Simulation summary

[r²SCAN] TaInS2 [P-6m2, hexagonal], wavelength: 633, thickness: 10: C* = 12, planar-surface αs = 57 %, luminous transmittance in daylight (10 nm film) = 50 %, energy width of the hyperbolic regime = 0.00 eV, variation of reflectance R with polarisation at 633 nm = 12 points
[HSE06] GaCsH4 [F-43m, cubic]: theoretical Eg (direct) = 5.88 eV
[r²SCAN] BeRh3Pa [Pm-3m, cubic]: V/N = 15.1 Å^3/atom
[r²SCAN] PdBe4O5 [P42/mmc, tetragonal]: V/N = 7.9 Å^3/atom
[HSE06+D3] cadmium indium selenide [P3m1, trigonal]: ρ_calc = 5.83 g/cm3, formation energy with respect to competing phases = 88 meV/atom; vs observed: CdIn2Se4 (P-42m): density 5.54 g/cm³ (direct experimental density, not x-ray)
[optB86b-vdW] CaTe3 [P21/m, monoclinic]: V/N = 30.9 Å^3/atom
[HSE06] Nb3As2Se5 [I4mm, tetragonal]: net magnetic moment μ = 0.00 μB/atom
[r2SCAN+rVV10] LiAlGeO4 [P6422]: ρ_calc = 2.94 g/cm3, formation energy with respect to competing phases = 77 meV/atom, atomisation energy per atom = 5.45 eV per atom
[r2SCAN with the coupling to phonons] SrPtSb-type PtBaAs: linear specific heat coefficient at the r2SCAN level = 6.94 mJ/(mol K²)
[r²SCAN] octalithium stannate [R-3, rhombohedral]: V/N = 8.7 Å^3/atom; vs observed: volume 8.77 Å³/atom (diffraction)
[r2SCAN, for the best-conducting or the mean polarisation] AlPdMg [P-62m, hexagonal]: energy of the lowest-lying plasmon mode for the most conducting or the mean polarization = 14.84 eV
[r2SCAN+rVV10] Si3B2O9 [C2]: theoretical energy band gap = 6.79 eV
[LDA] In2Sb [I4/mmm, tetragonal]: heat of formation = 0.00 eV per atom
[r²SCAN] BaSrTh2O6 [Pmc21]: heat of formation = -3.62 eV per atom
[r2SCAN+rVV10] SrCu2Ga [R-3m]: heat of formation = -0.27 eV per atom
[Boltzmann equation in r2SCAN] potassium perrhenate [I41/a, tetragonal], temperature: 300: avg. lattice thermal conductivity (LTC) at 300 K with the r2SCAN meta-GGA = 0.96 W/m·K
[r²SCAN] VBe2O3F3 [C2, monoclinic]: heat of formation = -3.04 eV per atom
[r²SCAN] RbH [Cmcm]: V/N = 24.8 Å^3/atom; vs observed: RbH (Fm-3m): volume 27.50 Å³/atom (diffraction)
[PBEsol] Cu2Ba2I [P-6m2, hexagonal]: phonon contribution to the resistivity at T = 300 K along the best-conducting axis = 38.10 μΩ·cm, resistivity anisotropy ρ_max/ρ_min = 25.84, Ziman resistivity ρe-ph at T = 77 K = 12.31 μΩ·cm, temperature coefficient of the phonon-limited resistivity at 300 K = 0.34 % per K, Drude relaxation time at 300 K = 9.8 fs, unscreened plasma energy ħω_p calculated with the PBEsol functional = 2.98 eV
[r2SCAN+rVV10] InTlCl2 [P21/m, monoclinic]: heat of formation = -1.10 eV per atom
[DD-r2SCANH with spin-orbit coupling] Sn2Pt3Se6 [P3m1, trigonal]: offset of the lowest direct gap above the band gap computed with DD-r²SCANH = 0.00 eV
[r²SCAN] LuCsS2 [P63/mmc, hexagonal]: ε∞ = 4.77
[r²SCAN] Bi3Ti3RbTe [R-3m, rhombohedral]: V/N = 28.0 Å^3/atom
[r2SCAN+rVV10] AlRbSe2 [C2/c, monoclinic]: net magnetic moment μ = 0.00 μB/atom
[r2SCAN+D4] NF8Br [Cm, monoclinic]: ρ_calc = 2.78 g/cm3, formation energy with respect to competing phases = 9 meV/atom
[HSE06] KGeSiH [P3m1, trigonal]: theoretical Eg (direct) = 1.72 eV
[Boltzmann equation in PBEsol] thorium oxyselenide [P4/nmm, tetragonal], temperature: 300: PBEsol-BTE ⟨κ_lat⟩ at 300 K = 8.46 W/m·K
[Boltzmann equation in r2SCAN] ZnIn2SnN4 [I-42m], temperature: 300: avg. lattice thermal conductivity (LTC) at 300 K with the r2SCAN meta-GGA = 49.3 W/m·K, lattice thermal conductivity along the least conductive direction at 300 K (BTE, r2SCAN) = 48.82 W/m·K, κL,max/κL,min at 300 K (r2SCAN, BTE) = 1.03, r2SCAN BTE mode-averaged phonon linewidth normalized by frequency at 300 K = 0.4 %, off-diagonal fraction κOD/κL at 300 K (BTE, r2SCAN) = 0.0 %
[HSE06] Cs3H3S2 [C2/m, monoclinic]: theoretical energy band gap = 4.01 eV
[r²SCAN] LiMo6S8 [R-3]: signed spin polarisation of the current (majority +, minority −) = 0.0 %
[r2SCAN+rVV10] BiTh [Fm-3m, cubic]: heat of formation = -0.74 eV per atom
[r2SCAN+rVV10] Na2ZnTe2 [Ibam]: wavenumber of the softest optical phonon = 59 cm⁻¹, highest zone-centre phonon wavenumber with the longitudinal-optical (LO) correction = 202 cm⁻¹, vibrational frequency of sodium moving in phase with its own copies = 129 cm⁻¹